FeLi4Si2O7 (Cc, No. 9); hybrid DFT (HSE06); theoretical E_g (direct) 3.92 eV
Co3Hf2Si (P6_3/mmc, No. 194); DFT (r2SCAN); ω_p 3.25 eV; root-mean-square Fermi velocity 2.73 ×10⁵ m/s; ρλ 13.9 ×10⁻¹⁶ Ω m²; ħω_p,min 2.50 eV; ħω_p (max) 4.38 eV; best-axis ρλ 8.07 ×10⁻¹⁶ Ω m²
UTm2Ca3N6 (C2/m, No. 12); DFT (r2SCAN); V_zz at the U nucleus 19.7 ×10²¹ V/m²; quadrupole asymmetry parameter for uranium 0.04
Y2Cu2Te (P-6m2); DFT (r2SCAN); mean atomic volume 23.2 Å3/atom
Ti3Ca4O10 (Pbca, No. 61); r²SCAN shifted to the HSE06 gap; refractive index n (λ → ∞) 2.14; high-frequency dielectric constant 4.60; refractive index n (λ = 589 nm) 2.22; optical birefringence (λ → ∞) 0.024; birefringence at 589 nm 0.025; Abbe number (ν_d) 21
SnAg2F7 (C2/c, No. 15); DFT (r2SCAN); Pugh's ratio B/G 2.03; longitudinal acoustic velocity 3.72 km/s; transverse sound velocity 2.03 km/s; v_m 2.26 km/s; Debye characteristic temperature 283 K; minimal lattice thermal conductivity (k_min) 0.76 W/(m K)
In2Pd3Ba (P6/mmm, No. 191); DFT (r2SCAN); reflectance (λ = 450 nm) 41 %; reflectance (λ = 550 nm) 57 %; reflectance (λ = 633 nm) 61 %; reflectance (λ = 650 nm) 61 %
KCaCrF6 (P-31c); r²SCAN+U; μ_0M_s 0.23 T
Sn2BaS5 (Pccn, No. 56); r²SCAN+rVV10; electron effective mass along [010] 0.34 m_0; a-axis electron effective mass 0.40 m_0; m_e* along c 1.2 m_0
CuNiMg14 (Amm2, No. 38); DFT (r2SCAN); hyperbolic spectral bandwidth Δ(ħω) 0.00 eV; average interband dielectric loss factor ε″ over the 800–2500 nm band 61
CuY2P (Amm2, No. 38); DFT (r2SCAN); reflectance (λ = 450 nm) 36 %; reflectance (λ = 550 nm) 35 %; reflectance (λ = 633 nm) 43 %; reflectance (λ = 650 nm) 44 %
Ho3PON4 (I4/mcm); DFT (r2SCAN); V_zz at the P nucleus -1.50 ×10²¹ V/m²; quadrupole asymmetry parameter for phosphorus 0.00; V_zz at the O nucleus 1.49 ×10²¹ V/m²; quadrupole asymmetry parameter for oxygen 0.00; absolute value of eQV_zz/h at the oxygen nucleus 0.922 MHz; max. NQR freq. (O) 0.277 MHz
IrAl6Si2 (P-62m); DFT (r2SCAN); Ir-5d N(E_F) per eV per Ir atom 0.11; Al-3p N(E_F) per eV per Al atom 0.11; Si-3p N(E_F) per eV per Si atom 0.13
SrGeTeO6 (P-31c, No. 163); hybrid DFT (HSE06); theoretical E_g 5.14 eV
In2Sr2BaO6 (I4/mmm, No. 139); r²SCAN shifted to the HSE06 gap; refractive index for 589 nm light polarised normal to the c axis 2.03; c-axis refractive index at 589 nm 1.98
Tl2CsBr2Cl (I4/mmm, No. 139); r²SCAN+rVV10; energy separation between the two highest valence bands 0.22 eV
VAgP2S6 (P2/c, No. 13); r²SCAN+rVV10; elastic constant C11 30.4 GPa; elastic constant C12 16.6 GPa; elastic constant C13 11.9 GPa; elastic constant C22 85.6 GPa; elastic constant C23 35.8 GPa; elastic constant C33 90.1 GPa
Ga2Au2Y (I4/mmm, No. 139); DFT (r2SCAN); DOS at E_F with SOC 0.45 per eV per atom
NaBC4O8 (Cmcm, No. 63); DFT (r2SCAN); energy above the hull (EAH) 82 meV atom⁻¹; E_coh 5.84 eV/atom; ρ_calc 2.15 g/cm^3
WO5P (C2/c, No. 15); r²SCAN+U; V_zz at the W nucleus 7.39 ×10²¹ V/m²; quadrupole asymmetry parameter for tungsten 0.81; V_zz at the P nucleus 1.59 ×10²¹ V/m²; quadrupole asymmetry parameter for phosphorus 0.99
YPtAsO (P4/nmm); DFT (r2SCAN); ω_p 4.08 eV; root-mean-square Fermi velocity 5.41 ×10⁵ m/s; ρλ 16.3 ×10⁻¹⁶ Ω m²; ħω_p,min 0.76 eV; ħω_p (max) 4.97 eV; best-axis ρλ 11.0 ×10⁻¹⁶ Ω m²
Ag3SnTe4 (Pmn21); r²SCAN+rVV10; mean Bader charge on silver atoms 0.13 e; mean Bader charge on tin atoms 0.78 e; mean Bader charge on tellurium atoms -0.29 e
Rb3CoNO3Cl4 (Pnma, No. 62); r²SCAN+U; absolute value of eQV_zz/h at the nitrogen nucleus 0.050 MHz; max. NQR freq. (N) 0.041 MHz
GaLiI3 (P2_1/m, No. 11); r²SCAN+rVV10; mean atomic volume 33.6 Å3/atom [observed: volume 34.32 Å³/atom (diffraction)]